First-principles data

* Sr2ZrNbO6 (P4/mmm, No. 123): MACE-MPA-0 (machine-learned potential) compression modulus 159 GPa
* RbHgBr3 (Pm-3m, No. 221): PET-OMat-S (machine-learned potential) compression modulus 22 GPa
* MgZr2As3Cl (P4/mmm, No. 123): AM05 compression modulus 87 GPa
* GaAl2PAs2 (Cm, No. 8): DFT (PBEsol) compression modulus 76 GPa
* cubic LiI: DFT (r2SCAN) compression modulus 21 GPa [lab value: bulk modulus 17.27 GPa (rocksalt, 298 K, isothermal, from compiled elastic constants)]
* TaMoN2 (P-6m2, No. 187): PET-OMat-S (machine-learned potential) compression modulus 311 GPa
* ordered Mg0.375Hg0.375Zn0.25Se (Cmm2, No. 35): PET-OMat-S (machine-learned potential) compression modulus 46 GPa
* TlI (Fm-3m, No. 225): DFT (PBE) compression modulus 14 GPa [lab value: TlI (Cmcm): bulk modulus 17.1 GPa]
* Ir3MgN (Pm-3m, No. 221): PET-OMat-S (machine-learned potential) compression modulus 231 GPa
* KSr2AsCl2 (P-6m2, No. 187): DFT (PBEsol) compression modulus 27 GPa
* AlP (F-43m, No. 216), keeping the AlAs lattice: DFT-LDA compression modulus 55 GPa [lab value: unstrained AlP (F-43m): bulk modulus 95 GPa]
* ZrTaGe2 (Pmmm, No. 47): DFT (PBE) compression modulus 133 GPa
* Hg2MgTe3 (P3m1): DFT (PBEsol) compression modulus 40 GPa
* body-centered cubic Mo: DFT-LDA compression modulus 302 GPa [lab value: bulk modulus 261 GPa (293 K)]
* Ga5AlN6 (R3, No. 146): MACE-MPA-0 (machine-learned potential) compression modulus 159 GPa
* Au2HgSiTe4 (I-42m): SevenNet-0 (machine-learned potential) compression modulus 44 GPa
* ordered Cd0.5Hg0.5S (P4/mmm, No. 123): PET-MAD-S 1.6 (machine-learned potential) compression modulus 74 GPa
* KSnAs (P63mc): DFT (PBEsol) compression modulus 28 GPa
* CuGaO2 (Pna21): SevenNet-0+D3(BJ) (machine-learned potential) compression modulus 101 GPa [lab value: CuGaO2 (delafossite, R-3m): bulk modulus 202 GPa (powder)]
* GeHfO4 (F-43m): MACE-MPA-0 (machine-learned potential) compression modulus 93 GPa [lab value: GeHfO4 (I41/a): bulk modulus 242 GPa]
* TiTa8AlC6 (P-6m2, No. 187): PET-OMat-S (machine-learned potential) compression modulus 226 GPa
* ordered Ta0.25Nb0.75P (C2/m, No. 12): PET-OMat-S (machine-learned potential) compression modulus 166 GPa
* NbMoCN (P3m1): MACE-MPA-0 (machine-learned potential) compression modulus 330 GPa
* Ti3Nb2N5 (R-3m, No. 166): PET-OMAD-S (machine-learned potential) compression modulus 283 GPa
* Ca3VSe4 (Pm-3m, No. 221): DFT (r2SCAN) compression modulus 56 GPa
* CoCuSi2 (Pmc21, No. 26): MACE-MPA-0 (machine-learned potential) compression modulus 141 GPa
* TiWCo4 (F-43m): EAM (force field) compression modulus 194 GPa
* Li2NbTaO6 (R-3): DFT (PBE) compression modulus 143 GPa
* cubic perovskite CsCdF3 (Pm-3m, No. 221): PET-MAD-S 1.6 (machine-learned potential) compression modulus 62 GPa [lab value: bulk modulus 63.31 GPa (perovskite (cubic), 298 K, adiabatic, ultrasonic pulse)]
* In2MoO6 (P42/mnm): CHGNet 0.3.0 (machine-learned potential) compression modulus 131 GPa
* ScYN2 (P4/mmm, No. 123): DFT-LDA compression modulus 199 GPa
* LiW2O6 (Fm-3m, No. 225): PET-OMAD-S (machine-learned potential) compression modulus 230 GPa